Simulation summary

r²SCAN run on SnHfO4 in #115 finished: electron effective mass m* = 0.31 m₀
r²SCAN+rVV10 run on SrO in #129 finished: V/N = 16.2 A^3/atom [experiment: SrO (Fm-3m): volume = 17.19 Å³/atom (298 K, diffraction)]
rev-vdW-DF2 run on CoI2 in #166, at a pressure of 3 GPa finished: density of electronic states g(E) within roughly 0.2 eV on either side of the Fermi level = 0.656 states/eV per atom, average band velocity magnitude at EF = 3.281 10⁵ m/s, spin polarization near EF = 94.59 %, largest local spin magnetic moment μ_spin = 0.900 μ_B
PBEsol run on orthorhombic tridymite (SiO2) in #20, uniaxial strain ∥ [010]: +3% finished: electron effective mass m* = 0.56 m₀ [experiment: SiO2 (amorphous): electron mass = 0.5 m_e (film, tunnelling effective mass, thermally grown thin oxide, Fowler-Nordheim tunnelling)]
LDA run on GeSb2Se2Te2 in I-4m2 finished: heat of formation = -0.06 eV per atom
PBE run on SrHgN in #131 finished: density of electronic states g(E) within roughly 0.2 eV on either side of the Fermi level = 0.303 states/eV per atom, G_Hill = 20.41 GPa, Young's modulus (Voigt–Reuss–Hill average) = 53.87 GPa, C11 = 95.03 GPa, C12 = 62.86 GPa, C13 = 18.65 GPa
RPBE run on Hf2Co in #225 finished: B0 = 128 GPa
PBE0@PBE run on ordered Hf0.5Zr0.5Se2, nanosheet finished: computed VBM–CBM gap = 1.79 eV
r²SCANh run on NbCrPbSrO6 in #216 finished: net magnetic moment μ = 0.30 μ_B/atom
PBE run on Cd4PbSe5 in #139, at a pressure of 3 GPa (remark: doubtful) finished: density of electronic states g(E) within roughly 0.2 eV on either side of the Fermi level = 0.118 states/eV per atom
optB88-vdW run on Ge2S3Te in P3m1 finished: V/N = 22.9 A^3/atom
RPBE run on Ta2WNbS3Te3Se2 in #156, biaxially strained by -3% in the (0001) plane (remark: doubtful: it includes the strain energy of another functional's geometry) finished: strain energy = 32.55 meV atom⁻¹
PBEsol run on MnMg3O4 in #221, biaxially strained by -2% in the (001) plane finished: net magnetic moment μ = 0.00 μ_B/atom
SevenNet-l3i5+D3(BJ) (machine-learned potential) run on Mg2PI in #160 (remark: without LO-TO splitting) finished: highest phonon wavenumber at q = 0 (without LO–TO splitting) = 438 cm⁻¹
PBEsol run on W3MoO12 in Cm, +1.2% uniaxial strain along [100] finished: strain energy = 0.943 meV atom⁻¹, longitudinal stress in uniaxial tension (+) or compression (−) = 1.823 GPa
rev-vdW-DF2 run on hexagonal BN, at a pressure of 3 GPa finished: B0 = 164 GPa [experiment: BN (h-BN, P63/mmc) at ambient pressure: bulk modulus = 36.7 GPa]
PBEsol run on HgBaAs in #194 (remark: doubtful) finished: unit-cell parameter c = 8.393 angstrom
PBE+D3(BJ) run on BiSbS3 in #8 finished: first-shell ⟨d⟩ at the S site = 2.710 angstrom
PBE run on IrCo2Ni in Pmmm, +2.4% shear strain between [010] and [001] (remark: not the ground state) finished: net magnetic moment μ = 1.02 μ_B/atom
r²SCAN run on In2ScAlN4 in Cm, +1% uniaxial strain along [100] finished: V/N = 14.0 A^3/atom
LDA run on ordered Sn0.25Si0.75 in #156 finished: a = 3.994 angstrom, unit-cell parameter c = 6.628 angstrom, density = 3.680 g cm⁻³, average nearest-neighbor distance ⟨dNN⟩ = 2.405 angstrom, distance from silicon to the closest atom in its first coordination shell = 2.349 angstrom, longest Si–X distance (X = first-shell neighbor) = 2.579 angstrom
LDA (VWN) run on Pb2Zn2Ca in #129, in the unit cell of CaZn2Ge2 finished: density of electronic states g(E) within roughly 0.2 eV on either side of the Fermi level = 0.186 states/eV per atom
revPBE+D3 run on natrite (Na2CO3) (remark: doubtful) finished: reciprocal of the direction-averaged inverse hole effective mass = 3.284 m₀
PBEsol run on perovskite AlTi3N, at a pressure of 1.5 GPa finished: V/N = 13.5 A^3/atom
PBE+D3(BJ)-ATM run on Al2GaInN4 in #187, at a pressure of 6 GPa finished: reciprocal of the direction-averaged inverse hole effective mass = 0.604 m₀
vdW-DF run on YSc2InN4 in I-4m2, +1.2% biaxial strain in the (110) plane finished: computed direct band gap = 0.811 eV
r²SCAN run on Ti2ZrPb3O9 in #25 finished: V/N = 13.6 A^3/atom
PBEsol run on ordered Ge0.5Si0.5O2 in #14, uniaxial strain ∥ [001]: +0.75% finished: computed VBM–CBM gap = 2.95 eV
rigid-ion Morse (force field) run on ordered Zr0.5Ti0.5O2 in #119, under biaxial strain of +1.6% in the (001) plane, other dimensions fixed finished: strain energy = 10.36 meV atom⁻¹, mean in-plane stress (negative in compression) = 7.621 GPa
optB88-vdW run on ReMoS2Se2 in P3m1 finished: density of electronic states g(E) within roughly 0.2 eV on either side of the Fermi level = 0.487 states/eV per atom
PBE run on Pd4CoSm4As5 in #63 finished: heat of formation = -1.00 eV per atom
PBEsol run on B5NP4 in #8, uniaxial strain ∥ [010]: -1% finished: reciprocal of the direction-averaged inverse hole effective mass = 0.291 m₀, strain energy = 1.360 meV atom⁻¹, longitudinal stress in uniaxial tension (+) or compression (−) = -4.102 GPa